Computed values

Formula & Symmetry & observed & Theory & Result \\
\hline
Cs2MoO4 & Fd-3m & Cs2MoO4 (Pnma): formation enthalpy = -1515 kJ/mol (powder, 298.15 K, solution calorimetry in CsOH solution) & r2SCAN & formation energy -2.2 eV/atom \\
NbO$_{2}$(ClO$_{2}$) & P2$_{1}$, #4 & - & r2SCAN+D4 & formation energy -1.5 eV/atom \\
RbOs2O8I & P63/mmc & - & r2SCAN+rVV10 & density 3.96 g/cm³; cohesive energy 4.58 eV/atom \\
TbScS$_{3}$ & Pnma, #62 & - & a symmetry test for piezoelectricity & size of the longitudinal piezoelectric coefficient d along c 0.0 pC/N; largest coupling of a longitudinal thickness vibration 0.0 %; largest longitudinal piezoelectric strain coefficient 0.0 pC/N; largest longitudinal piezoelectric stress coefficient 0.00 C/m²; largest transverse coefficient e31,f of a clamped film 0.00 C/m²; largest longitudinal piezoelectric voltage coefficient 0 mV m/N \\
Sc2TcZn & Fm-3m & - & PBEsol & phonon-limited resistivity at 300 K along the best direction 22.52 μΩ cm; ratio of the highest to the lowest resistivity by direction 1.00; phonon-limited resistivity at 77 K by Ziman's formula 3.42 μΩ cm; rise of the phonon-limited resistivity with temperature at 300 K 0.37 % per K; Drude lifetime of the electrons at 300 K 9.1 fs; plasma energy in PBEsol 4.89 eV \\
Ba2OTe & P4/nmm & - & an optimally tuned hybrid (PBE-based, with a spin-orbit correction) & theoretical excess of the least direct gap over the band gap, by the optimally tuned hybrid 0.00 eV \\
LiCuAl$_{2}$ & P4/mmm, #123 & - & r2SCAN & share of sunlight that a flat surface absorbs 23 %; plasmonic quality −ε1/ε2 at 350 nm 1.37; reflectance at 350 nm 74 %; transmittance of daylight through a film 10 nm thick 20 %; contrast of the reflectance between polarisations at 350 nm 7 points; ratio of the second-greatest to the greatest of the three principal plasma energies 0.81 \\
LiTe & Cmcm, #63 & - & r2SCAN+rVV10 & magnetic moment 0.0 μB/atom \\
Au4Si & I-42m & - & r2SCAN & theoretical band gap 0.0 eV \\
TbOCl (terbium oxychloride) & R$\bar{3}$m, #166 & TbOCl (P4/nmm): formation enthalpy = -985 kJ/mol (298 K) & r2SCAN+rVV10 & formation energy -3.5 eV/atom \\
NaTh$_{2}$Se$_{6}$ & Pmm2, #25 & - & r2SCAN+rVV10 & width of the hyperbolic range of photon energy 1.84 eV; chroma C* 12; lightness L* 62; redness a* 4; yellowness b* 12; least plasma energy over polarisations 0.02 eV \\
C14 Laves phase ThTc$_{2}$ & - & - & r2SCAN, from the Fermi surface & mean plasma frequency 3.75 eV \\